| Formula | Symmetry | Case | Method | Remark | Volume [Å³ per atom] | experimental value |
|---|---|---|---|---|---|---|
| Pd2AuMg | P42/mmc | +0.5% uniaxial strain along [110] | PET-MAD-S 1.6 (machine-learned potential) | - | 16.0 | - |
| R-diniobium pentoxide | - | -1% isotropic strain within the (010) plane | MACE-MPA-0+D3(BJ) (machine-learned potential) | - | 14.3 | unstrained Nb2O5 (C2/m): volume 14.64 Å³/atom (diffraction) |
| PbCd2ZnSe4 | P1, No. 1 | - | DFT (r2SCAN) | - | 27.0 | - |
| CaAuBi | P6_3mc, No. 186 | +3% isotropic strain within the (0001) plane | DFT (r2SCAN) | - | 27.3 | unstrained CaAuBi (F-43m): volume 26.80 Å³/atom (diffraction) |
| cubic perovskite CaNbO3 | - | - | DFT-PBEsol | - | 12.6 | - |
| scheelite-type zirconium(IV) silicate | - | P = 8 GPa | DFT (r2SCAN) | - | 9.6 | ZrSiO4 (I41/a) at ambient pressure: volume 10.09 Å³/atom (diffraction) |
| D022 zirconium trialuminide | - | - | DFT (r2SCAN) | - | 17.4 | - |
| Cu2SnSeS2 | Cc, No. 9 | - | SOGGA | - | 20.3 | - |
| Sc7P3 | P6_3mc, No. 186 | - | DFT-PBEsol | - | 19.0 | - |
| Mn2In | Cmcm, No. 63 | - | DFT-PBEsol | not the ground state | 15.1 | - |
| ordered Mg0.875Zn0.125 | P-6m2, No. 187 | +1% uniaxial deformation along [1-100] | DFT-PBEsol | - | 21.2 | - |
| Zr2V2Ge3 | C2/m | - | PET-OMAD-S (machine-learned potential) | - | 16.6 | - |
| Cd6S2SeTe3 | Cm, No. 8 | +1% isotropic strain within the (001) plane | MS2 | - | 30.4 | - |
| YMn3Al3GaO12 | R-3 | spins parallel | DFT-PBEsol | - | 9.4 | - |
| Sr3Cu2Zn2Sb4 | P-3m1, No. 164 | - | MACE-MPA-0 (machine-learned potential) | - | 27.0 | - |
| TiTa2Ge2 | P4/mbm, No. 127 | - | PET-OMAD-S (machine-learned potential) | - | 16.0 | - |
| Ti5Se6Te4 | P-3m1 | - | r2SCAN+rVV10 | - | 24.2 | - |
| Cu2CdHfSe2Te2 | Fmm2, No. 42 | - | DFT (r2SCAN) | - | 27.1 | - |
| AgCu | P4/mmm | - | SevenNet-l3i5 (machine-learned potential) | - | 15.0 | - |
| Mg4MnCd3S4Te4 | Cm, No. 8 | +1.5% uniaxial deformation along [010] | DFT (r2SCAN) | - | 28.5 | - |
| CuAuLi8 | I4_1/a, No. 88 | +0.5% isotropic strain within the (001) plane | DFT-PBEsol | - | 15.9 | - |
| BaSrMg2In6 | C222, No. 21 | -1.5% isotropic strain within the (001) plane | hybrid DFT (HSE06) | - | 28.3 | - |
| Pt2Al3 | P-3m1, No. 164 | - | SevenNet-0 (machine-learned potential) | - | 16.3 | - |
| Ag5Al6 | Immm, No. 71 | - | DFT (r2SCAN) | - | 17.0 | - |